Computed values

sphalerite ZnTe (+1.12% shear, axes [110] and [001]) was studied in DFT (PBEsol), where its me* equals 0.08 m_0. When unstrained ZnTe (cubic (Td), F-43m) is measured, the electron mass is 0.12 m_e (single crystal).
tetragonal Zr2Ir3CuSi4 [P-4m2] (biaxial ε∥ = +3%, (001) plane) was studied in DFT (r2SCAN), where its calculated Eg equals 0.00 eV.
Within r2SCAN+D3(BJ), trigonal Hf2Zr2NbS10 [P3m1] (at 1.5 GPa) is found to have a relative change in volume ΔV/V0 of -3.771 %.
HfZr2N [Immm] (-0.75% biaxial strain in the (001) plane) was studied in DFT (r2SCAN), where its longest Zr–neighbour distance in the first coordination sphere equals 2.267 Å and its out-of-plane strain ε⊥ for the (001) orientation equals 0.471 %.
Within DFT (r2SCAN), tetragonal Ca4BiS2Cl [I4/mmm] (remark: doubtful) is found to have a me* of 0.43 m_0.
monoclinic CdAl4SbAs3Se [Pm] was studied in DFT (PBEsol), where its calculated Eg equals 0.76 eV.
Fe4CoMn4 [I4/mmm] was studied in DFT (r2SCAN), where its calculated Eg equals 0.00 eV.
Within DFT (r2SCAN), tetragonal CdSn2Se3 [I4/mmm] is found to have a crystal density of 6.224 g/cm^3, a mean nearest-neighbour distance of 2.817 Å, an a-axis length of 4.215 Å, a cell parameter along the c axis of 17.63 Å and a ⟨d⟩ from the Se site to its 6 NNs of 2.966 Å.
Within DFT-LDA, tetragonal AuAlSe2 [I-42d] (remark: doubtful: the gap is so narrow that the bands may be inverted) is found to have a me* of 0.05 m_0.
TaNbMn2Ni4 [P4/mmm] (-1% uniaxial strain along [001]) was studied in DFT (r2SCAN), where its mean lateral strain ε_lat equals 0.407 %.
Within DFT (r2SCAN), cubic Mg6SnO8 [Fm-3m] is found to have a ν_VRH of 0.209, a longitudinal wave speed cL in a polycrystal of 8.133 km s⁻¹, a polycrystalline transverse sound velocity of 4.934 km s⁻¹ and a Debye temperature from elastic wave velocities of 745.5 K.
L12 PtCu3 was studied in PET-OMat-S (machine-learned potential), where its ΔHf equals -0.15 eV/atom. Measurements on PtCu3 (Pm-3m) find a formation enthalpy of -43.2 kJ/mol.
Within HLE16, orthorhombic CuMoO4 [Cmcm] (uniaxial ε_[100] = +2.4%, ε⊥ = 0) is found to have a maximum local spin moment of 0.490 Bohr magnetons.
tetragonal Pb2Hg3Te5 [I-4m2] was studied in B3LYP, where its calculated Eg equals 1.08 eV.
Within hybrid DFT (HSE06), SiO2 [Ama2] (at 12 GPa) is found to have an a-axis length of 7.797 Å, a b-axis lattice constant of 8.252 Å, a cell parameter along the c axis of 4.383 Å, a crystal density of 2.831 g/cm^3, a mean nearest-neighbour distance of 1.600 Å and a minimum distance from O to its nearest neighbors of 1.598 Å. When SiO2 (hexagonal) at ambient pressure is measured, the density is 2650 kg/m³ (298 K).
Within DFT (r2SCAN), B2 TiAu is found to have an average electron speed at the Fermi level of 3.639 10⁵ m/s, a near-EF spin polarization of 21.75 % and a maximum local spin moment of 0.830 Bohr magnetons. When TiAu (Pmma) is measured, the ordered moment is 0.15 μB (for Ti, at 2 K, by neutron diffraction, on a polycrystal).